LiSrCrF6 (P-31c): calculated and measured properties

Lattice constant c. Calculations give 10.53 Å with PBE+U. Experiment gives 10.34 Å (powder X-ray diffraction).

Lattice constant a. Calculations give 5.263 Å with PBE+U. Measurements give 5.17 Å (powder X-ray diffraction).